First-principles data

Crystal; Symmetry; Case; Theory; Volume [Å3/atom]; experiment
thortveitite-type In2Ge2O7; C2/m; +1.5% biaxial strain in the (001) plane; PET-OMat-S (machine-learned potential); 13.7; unstrained In2Ge2O7 (C2/m): volume 12.54 Å³/atom (diffraction)
ruthenium tetroxide; No. 15; pressurized to 8 GPa; r2SCAN+D3(BJ); 11.7; -
MoPtSi; No. 216; -; r²SCAN; 17.1; -
HfNiSi2; No. 31; -; PET-OMat-S (machine-learned potential); 14.2; -
BAl7N8; No. 156; -; PET-OMat-S (machine-learned potential); 10.1; -
SrAlGeH; No. 156; -; PET-OMat-S+D3(BJ) (machine-learned potential); 18.8; -
InGa2P3; No. 156; -; GGA-PBEsol; 21.8; -
NaFe4Sb12 skutterudite; -; -; GGA-PBEsol; 22.0; -
niccolite (nickel arsenide); -; -; r²SCAN; 14.1; volume 14.07 Å³/atom (diffraction)
GeNiSi; No. 216; -; PET-OMat-S (machine-learned potential); 14.5; -
zinc silicon nitride; No. 187; -; PBE+D3(BJ); 11.5; -
MnFePtCo9; P3m1; -2% biaxial strain in the (0001) plane; SevenNet-0 (machine-learned potential); 11.1; -